LuGa3O6 [Cm], -1.2% biaxial strain in the (010) plane by PBE → length of lattice vector a 12.68 Å, length of lattice vector b 3.230 Å, unit-cell parameter c 5.955 Å, mass per unit volume 6.706 g/cm3, mean NN distance 1.902 Å, minimum distance from Lu to its nearest neighbors 2.123 Å
MnZnBr4 [P2/m] by LDA (remark: doubtful) → average electron effective mass 0.69 m₀
MoW3Se8 [P63/mmc] by optB88-vdW (remark: doubtful: it includes the strain energy of another functional's geometry) → formation enthalpy -0.50 eV atom⁻¹
Mo by LDA → elastic modulus C44 111.8 GPa [observed: C44 110 GPa (bcc, single crystal, 298 K)]
Ba2ZrSnO6 [P4/mmm] by SevenNet-l3i5 (machine-learned potential) → modulus of rigidity (Hill average) 88.76 GPa, Young's modulus E in the Hill approximation 221.7 GPa, isotropic Poisson ratio (VRH) 0.249, polycrystalline P-wave velocity 6.432 km/s, aggregate shear-wave velocity VS 3.719 km/s, ΘD (elastic) 498.1 K
PdFe2Ti [P4mm] by PBE → net magnetization 1.08 μ_B/atom
CrTiBa2O6 [P3m1] by PBE+U → net magnetization 0.20 μ_B/atom
anti-Ruddlesden–Popper Ca4As2O by LDA → elastic modulus C33 127.1 GPa, elastic modulus C44 41.62 GPa, isotropic Poisson ratio (VRH) 0.207, polycrystalline P-wave velocity 5.991 km/s, aggregate shear-wave velocity VS 3.640 km/s, ΘD (elastic) 430.2 K
K2TaNbSe6 [Fm-3m], at 4 GPa by PBE+rVV10L → atomic volume 25.3 Å³/atom
SnWS4 [Cmmm] by MACE-MPA-0 (machine-learned potential) (remark: doubtful: it relaxed to a cell whose proportions differ from the given one's by over 8%) → lowest Γ-point phonon frequency excluding acoustic modes (imaginary reported as negative) -73.91 cm⁻¹
Al5Ag3 [P4/mmm], biaxial ε∥ = +1%, (001) plane by PBEsol → electronic DOS in a window of about ±0.2 eV centered on the Fermi energy 0.343 states/eV per atom, energy relative to the unstrained structure 1.826 meV atom⁻¹, mean biaxial stress (tension positive) 1.728 GPa
HfTi2CN2 [P3m1] by PET-OMAD-S (machine-learned potential) → formation enthalpy -1.63 eV atom⁻¹
GaAlO3 [Cm] by PBEsol → theoretical minimum direct band gap 3.299 eV [observed: GaAlO3 (alloy, R-3c): band gap 6.45 eV (film, XPS energy-loss onset)]
YNbCoNi [Amm2], at 6 GPa by r2SCAN → atomic volume 15.8 Å³/atom
KSbSe2 [P2/c], -1.5% biaxial strain in the (100) plane by PBE → length of lattice vector a 6.702 Å, length of lattice vector b 6.531 Å, unit-cell parameter c 13.34 Å, mass per unit volume 3.896 g/cm3, mean NN distance 2.766 Å, minimum distance from Sb to its nearest neighbors 2.600 Å
PbCdS2 [P3m1], at 1.5 GPa by HSE06 → theoretical bandgap 1.82 eV
LaLuGa2O6 [P4/mmm] by PBE → mass per unit volume 7.923 g/cm3, mean NN distance 2.077 Å, length of lattice vector a 3.863 Å, unit-cell parameter c 7.716 Å, ⟨d⟩ from the Lu site to its 12 NNs 2.695 Å
Ge3Si5 [P3m1] by PET-MAD-S 1.6 (machine-learned potential) → formation enthalpy 0.02 eV atom⁻¹
SnHfBa2Se6 [P-3m1] by PBE (remark: doubtful: it includes the strain energy of another functional's geometry) → formation enthalpy -1.26 eV atom⁻¹
InBr [Cmcm], at a pressure of 4.5 GPa by r2SCAN → length of lattice vector a 4.324 Å, length of lattice vector b 11.74 Å, unit-cell parameter c 4.371 Å, mass per unit volume 5.826 g/cm3, mean NN distance 2.933 Å, minimum distance from Br to its nearest neighbors 2.933 Å [observed: InBr (Cmcm): a = 4.46, b = 12.39, c = 4.73 Å (diffraction, on the paper's own axes); InBr (orthorhombic, Cmcm) at ambient pressure: density 4.96 g/cm³ (298 K)]
WZrLi2O6 [R3] by PBE → mass per unit volume 5.780 g/cm3, mean NN distance 1.968 Å, length of lattice vector a 5.224 Å, unit-cell parameter c 14.03 Å, ⟨d⟩ from the Zr site to its 6 NNs 2.116 Å
NiCo4Si10 [Immm] by GFN1-xTB (tight binding) → lowest Γ-point phonon frequency excluding acoustic modes (imaginary reported as negative) 47.04 cm⁻¹
Ge3Sn [P63mc] by PBE (remark: doubtful) → electronic DOS in a window of about ±0.2 eV centered on the Fermi energy 0.062 states/eV per atom
ZnMgO2 [R3m], biaxial ε∥ = +2%, (10-10) plane by PBE → atomic volume 12.5 Å³/atom